Mg4Pt3AuGa2 [C2], (001) in-plane biaxial strain of +3% by PBEsol (remark: without LO-TO splitting) → maximum zone-center phonon frequency (no LO-TO splitting) 279 cm-1
ordered MoS0.5SeTe0.5 [Pm], (001) in-plane biaxial strain of -2% by HSE06+D3 → calculated energy band gap 1.4 eV
HgBiSbF8 [Cm] by AK13 → average high-frequency dielectric constant 2.778, zero-frequency electronic refractive index (directional average) 1.667
3R β-CuCNS [R3m] by PBEsol → lowest zone-center optical phonon frequency (negative if imaginary) 129.3 cm-1, average high-frequency dielectric constant 4.996, zero-frequency electronic refractive index (directional average) 2.235, birefringence (ne − no) 0.581
GaVO4 [I41/a] by HISS (remark: doubtful) → direction-averaged hole mass mh (harmonic mean) 5.983 m₀
Rb2K3LiO2Te [Pmm2] by PBEsol (remark: without LO-TO splitting) → maximum zone-center phonon frequency (no LO-TO splitting) 782 cm-1
BeZnGe2As4 [I-4] by mBEEF (remark: doubtful: it includes the strain energy of another functional's geometry) → formation enthalpy -0.2 eV atom⁻¹
ordered CdSn0.5Ge0.5N2 [I-4] by HSE06 → average volume per atom 14 Å^3/atom
MgTiIrGa [F-43m] by PBEsol → formation enthalpy -0.6 eV atom⁻¹
Sr3InO [Pm-3m], on the lattice of Ba3InO by r²SCAN → lowest zone-center optical phonon frequency (negative if imaginary) -49.09 cm-1
ZrCu2Ni2Ga [Imm2], (001) in-plane biaxial strain of +0.5% by r²SCAN → maximum distance from Ga to its first-shell neighbors 2.998 Å, lattice strain Δd/d0 of the (001) planes -0.615 %
Ti2SiO [R3m] by r²SCAN+D3(BJ) → mean density of states in a window of roughly ±0.2 eV centred on EF 0.621 states/eV per atom, mean carrier speed at the Fermi energy 2.565 10⁵ m/s
zincblende MgTe, uniaxial strain ε = +2% along [001] by r²SCAN → calculated energy band gap 3.1 eV; vs observed: unstrained MgTe (F-43m): band gap 3.5 eV (quoted in the Experimental column of Table 1)
Ca2La2Ir3RuSn4 [Fmm2] by r²SCAN → calculated density 8.634 g/cm3, mean nearest-neighbour (NN) spacing 2.822 Å, a 8.986 Å, b 9.019 Å, c-axis lattice parameter 14.34 Å, average nearest-neighbor distance around Ru (CN = 4) 2.681 Å
InSe [C2/m], (100) in-plane biaxial strain of +1.5% by rVV10 (remark: doubtful: it relaxed to a cell whose proportions differ from the given one's by over 8%) → calculated energy band gap 0.6 eV; vs observed: unstrained InSe (ε and β): band gap 1.25 eV (298 K, direct, approximate)
Ta3Mo [Fm-3m] by SCAN+rVV10 → mean density of states in a window of roughly ±0.2 eV centred on EF 1.011 states/eV per atom, mean carrier speed at the Fermi energy 6.392 10⁵ m/s
Ta2CO [P3m1], with the lattice vectors of Ta2CN by HSE06 → mean density of states in a window of roughly ±0.2 eV centred on EF 0.109 states/eV per atom
Ga5AlP2Sb4 [P3m1] by PBEsol → C44 30.15 GPa, νH 0.261, hardness (Vickers, empirical estimate) 5.042 GPa, longitudinal sound velocity vl (polycrystalline) 4.559 km/s, vt (polycrystal) 2.592 km/s, θD from elastic constants 290.5 K
Ca2AuPd [P4/mmm] by r²SCAN → compression modulus 58 GPa
CaIrSn [P4/nmm], at a pressure of 3 GPa by PBEsol → mean density of states in a window of roughly ±0.2 eV centred on EF 0.474 states/eV per atom
Cu2Si [P-62m] by r²SCAN → a 6.907 Å, c-axis lattice parameter 2.619 Å, calculated density 7.144 g/cm3, mean nearest-neighbour (NN) spacing 2.473 Å, minimum distance from Cu to any other atom 2.434 Å
NbW3Ti2C3 [P3m1] by PET-MAD-S 1.6 (machine-learned potential) → formation enthalpy -0.5 eV atom⁻¹
ordered K3Au2Br0.5Cl0.5 [I4/mmm] by r²SCAN → average volume per atom 30 Å^3/atom
Mg2TiTaN4 [P2/m] by PBEsol → calculated energy band gap 0.0 eV
ZrTiSnSe6 [P3m1], uniaxial strain ε = +0.5% along [0001] by LDA → calculated energy band gap 0.0 eV
Mg2SbAsO6 [Cmcm] by DD-PBE0 → calculated energy band gap 5.5 eV
LiTiRuSb [F-43m] by PET-OMat-S+D3(BJ) (machine-learned potential) → formation enthalpy -0.6 eV atom⁻¹
InSnSb2 [R-3m] by r²SCAN → lowest zone-center optical phonon frequency (negative if imaginary) 84.34 cm-1
Hf8Fe3Ni [P422] by HSEsol → average volume per atom 18 Å^3/atom
MgLaMn2Al [I-4m2] by PBEsol (remark: without LO-TO splitting) → maximum zone-center phonon frequency (no LO-TO splitting) 301 cm-1
ZrTiNbAu [P4mm] by r²SCAN (remark: without LO-TO splitting) → maximum zone-center phonon frequency (no LO-TO splitting) 246 cm-1
LaNi4Zn [Cmmm] by r²SCAN (remark: without LO-TO splitting) → maximum zone-center phonon frequency (no LO-TO splitting) 276 cm-1